Simulation summary

When ScAlO3 (Pnma) is measured, the volume is 9.30 Å³/atom (293 K, diffraction). When ScAlO3 (R-3c) is calculated with GGA-PBE, the cell volume per atom is 9.7 Å³ per atom.
When a (100) thin film of HfSi (about 14 Å thick, with Ti for the outermost Hf) is calculated with optB88-vdW, the computed band gap is 0.00 eV.
When a neutral Si-on-Ni antisite in CoNi2Si6 (P-3m1) (36-atom cell) is calculated with GGA-PBE, the mean outward relaxation of the nearest neighbours around the defect is 0.096 Å and the maximum change in position of a host atom is 0.104 Å.
We ran GGA-PBE on rhombohedral In₂Ga₅P₅As₂ (R3m) and found that its C13 is 31.68 GPa, its C33 is 139.0 GPa and its C44 is 36.11 GPa.
When bulk InN (zincblende, F-43m) is measured, the band gap is 0.61 eV (direct). We ran GGA-PBE on the (110) surface of InN (F-43m) (7.0 Å film) and found that its computed lowest direct bandgap is 0.789 eV.
We ran WC on the (010) monoclinic NaCuO₂ surface (C2/m) (6.9 Å film) and found that its IP is 4.09 eV.
We ran r²SCAN on Ru_W× in orthorhombic WMoRu₆ (Amm2) (under -4.5% of biaxial strain in the (11-20) plane, 32-atom cell, from the pure elements) and found that its E_form is -0.15 eV.
When the (010) orthorhombic TaNbP₂ surface (Imm2) (8.4 Å film) is calculated with PET-MAD-S 1.6 (machine-learned potential), the γ_surf is 2.81 J/m^2.
When the (11-20) hexagonal Co₃Si₂ surface (P-6m2) (5.6 Å film) is calculated with DFT-LDA, the magnetic moment per atom is 0.26 μB/atom.
Measurements on bulk HgSe (F-43m) find a band gap of 0.0 eV (zero-gap material). We ran WC on a (110) slab of tiemannite (HgSe) (6.6 Å film) and found that its computed band gap is 0.97 eV.
We ran DFT-LDA on the (100) surface of LaSbTe (P4/nmm) (8.7 Å film) and found that its conduction band minimum below the vacuum level is 4.43 eV.
When rhombohedral GeSb₂Te₄ (R-3m) is calculated with r²SCAN, the average DOS within approximately ±0.4 eV of the Fermi level is 0.449 states/eV per atom.